[PET-OMat-S (machine-learned potential)] rhombohedral Cd6HgS6Se in R3m, #160: formation energy = -0.57 eV/atom
[RPA@r2SCAN] orthorhombic IrGe in Pnma, #62: formation energy = -0.31 eV/atom; vs measured: formation enthalpy -66.2 kJ/mol (by direct synthesis calorimetry)
[r2SCAN+SOC] Bi2Te5 in C2/m (remark: doubtful: it includes the strain energy of another functional's geometry): formation energy = -0.01 eV/atom
[OFR2] rhombohedral HfW2N3 in R32, #155: formation energy = -0.92 eV/atom
[HSE06] SnGe7Si4 in P1: formation energy = 0.04 eV/atom
[SevenNet-l3i5 (machine-learned potential)] trigonal Hf3ScP4 in P3m1, #156: formation energy = -1.35 eV/atom
[PBEsol] tetragonal LaNbO4 in I41/amd, #141: formation energy = -3.19 eV/atom
[MACE-MPA-0 (machine-learned potential)] orthorhombic CrNi5 in Cmmm, #65: formation energy = -0.01 eV/atom
[HSE06] orthorhombic Rb2Au2Se3S in Amm2, #38: formation energy = -0.64 eV/atom
[MS1] orthorhombic W2Cr3Si in Amm2, #38: formation energy = 0.07 eV/atom
[PBEsol] tetragonal Nb2TaIr in P42/mmc, #131: formation energy = -0.45 eV/atom
[HSE06] monoclinic Ag4HClBr2 in P2/m, #10: formation energy = -0.29 eV/atom
[PBEsol+D3(BJ)] cubic InSnBi in F-43m, #216: formation energy = 0.11 eV/atom
[r2SCAN] monoclinic LiAuAs2 in C2/m, #12: formation energy = -0.35 eV/atom
[PBEsol] trigonal Ba3PbSn2O9 in P-3m1, #164: formation energy = -2.12 eV/atom
[HSE06] trigonal KLiMgTe2 in P3m1, #156: formation energy = -1.17 eV/atom
[MACE-MPA-0 (machine-learned potential)] tetragonal Zn5Ag in P4/mmm, #123: formation energy = -0.01 eV/atom
[PBEsol+D3(BJ)] rhombohedral CuInTe2 in R3m, #160: formation energy = -0.09 eV/atom; vs measured: CuInTe2 (I-42d): formation enthalpy -107.1 kJ/mol
[HSE06] orthorhombic ZnLa2 in Cmcm, #63: formation energy = -0.23 eV/atom
[HSE06] CuAu2In4 in R-3m: formation energy = -0.18 eV/atom
[r2SCAN] orthorhombic ordered Ag5Si0.5Ge0.5 in Imm2, #44: formation energy = 0.12 eV/atom
[PBEsol] Ag2HgGeTe4 in I-42m: formation energy = -0.06 eV/atom
[PBEsol] YNbAl4 in F-43m: formation energy = -0.39 eV/atom
[PBEsol] tetragonal Li2AlBSe4 in I-4, #82: formation energy = -0.79 eV/atom